Simulation summary

formula  space group  case  functional  remark  result  measured
Al1 Ga2 Mg1 Zn4  #12  (2,2) superlattice  r2SCAN  doubtful: the k-mesh, or the interpolation on it, may be too coarse  mean distance from Mg to its 12 nearest neighbours 2.860 Å  -
B1 Se1  -  2D sheet, double layer, interlayer rotation 180°, Se at the B top site  r²SCAN+rVV10  -  ionization energy 5.60 eV  -
Fe3Co3Pt2  P21/m  2 + 2 superlattice  PET-OMat-S (machine-learned potential)  -  bulk modulus 202 GPa  -
In2 Ir1 Sn2  #41  (1,1) superlattice  LDA  -  density of states within about 0.4 eV of the Fermi level 0.478 states/eV per atom  -
Li4SiGeTe6  Pmm2  1 + 1 superlattice  TM  doubtful: it includes the strain energy of another functional's geometry  formation energy -0.50 eV per atom  -
ordered Ba0.5Sr0.5CdSb2  #129  (2,2) superlattice  HSE06  -  calculated band gap 0.00 eV  -
Sn3 Te1  #123  -  PBEsol  doubtful  density of states within about 0.4 eV of the Fermi level 0.476 states/eV per atom  -
Y4Ru2Zn2BC  P4/mmm  1 + 1 superlattice  HSE06  -  calculated band gap 0.00 eV  -
Hf2 Rh3  #139  -  rSCAN  doubtful: it includes the strain energy of another functional's geometry  formation energy -0.87 eV per atom  -
ordered Ag2PbSe1.5S1.5  #8  (1,1) superlattice  PBEsol  -  mean distance from S to its 4 nearest neighbours 2.521 Å; mean distance from Se to its 4 nearest neighbours 2.630 Å  -
ordered Mo0.5W0.5Pt2Pd2  #10  (1,1) superlattice  PBEsol  -  formation energy -0.24 eV per atom  -
Ga2B2P3Sb  P3m1  -  PBEsol  -  density of states within about 0.4 eV of the Fermi level 0.206 states/eV per atom  -
B2 Ir1 Rh1 Sr1  #13  (2,2) superlattice  PBEsol  -  calculated band gap 0.00 eV  -
BaAt2  P-3m1  -  rev-vdW-DF2  -  formation energy -1.75 eV per atom  -
In1 Nb6 Tl1  #200  (1,1) superlattice  SevenNet-0 (machine-learned potential)  -  bulk modulus 156 GPa  -
Cl1 Cr1 S1  -  2D sheet, bilayer, parallel stacking, Cl over Cl  TM  doubtful  electron affinity 5.47 eV  -
ordered PbSe0.5S0.5  #164  (3,3) superlattice  GW (G0W0@PBEsol)  -  calculated band gap 0.76 eV  PbSe0.5S0.5 (alloy, Fm-3m): band gap 0.33 eV (300 K)
C1 Ti2  #141  -  r2SCAN  -  density 4.456 g/cm³; mean distance to the nearest neighbour 2.105 Å; lattice constant a 4.240 Å; lattice constant c 8.934 Å; mean distance from C to its 6 nearest neighbours 2.118 Å  -
Al1 Hf1 Ti6  #187  (1,1) superlattice  r2SCAN  -  density 5.779 g/cm³; mean distance to the nearest neighbour 2.893 Å; lattice constant a 5.909 Å; lattice constant c 4.682 Å; mean distance from Al to its 12 nearest neighbours 2.920 Å; mean distance from Hf to its 12 nearest neighbours 2.930 Å  -
B3 Nb2  #63  -  PBEsol  -  density of states within about 0.4 eV of the Fermi level 0.279 states/eV per atom  -
Sn2CdGeSeSTe2  Pm  1 + 1 superlattice  r²SCAN+rVV10  -  calculated band gap 0.00 eV  -
Ge1 Ni1 Pt1  #129  -  r²SCAN-L  -  density of states within about 0.4 eV of the Fermi level 0.233 states/eV per atom  -
Co1 Cu6 Ir1 Ni1 Pt1  #6  (1,1) superlattice  HSE06  -  calculated band gap 0.00 eV  -
Ti5 V1  #189  -  PBEsol  -  formation energy 0.08 eV per atom  -
Ba1 Cu1 O3 Sr1  #59  (2,2) superlattice  MACE-MPA-0 (machine-learned potential)  -  volume 16.2 Å³ per atom  -
Cu1 Mg1 P2 Y1  #156  -  PBEsol  -  formation energy -0.93 eV per atom  -
Ni3Pd3Cd2  P-3m1  2 + 2 superlattice  PBEsol+DMFT  -  largest lasting moment of a d shell in the paramagnet 0.425 μB; largest instantaneous moment of a d shell 1.005 μB; mass enhancement of the quasiparticles 2.705  -
H1 Se2 V1  -  2D sheet, bilayer, 180° twist, Se on top of Se  LDA  -  calculated smallest direct gap 1.710 eV  -
ordered SrYCuSe0.5S0.5Te2  #38  -  MACE-MPA-0 (machine-learned potential)  -  formation energy -1.35 eV per atom  -
VIrNiSi3  R3m  -  MACE-MPA-0 (machine-learned potential)  -  elastic constant C44 53.18 GPa; highest zone-centre vibration of the computed cell 317.6 cm⁻¹; Poisson's ratio (Hill average) 0.363; longitudinal speed of sound in a polycrystal 5.457 km/s; transverse speed of sound in a polycrystal 2.530 km/s; elastic Debye temperature 346.2 K  -
Co2 Fe1 Ge2 Mn1  #26  (1,1) superlattice  MACE-MPA-0 (machine-learned potential)  -  bulk modulus 143 GPa  -
BaSrCaMgCd2Sb2As2  Cm  1 + 1 superlattice  HSE06  -  mean distance from Ba to its 11 nearest neighbours 3.670 Å; mean distance from Sr to its 11 nearest neighbours 3.615 Å  -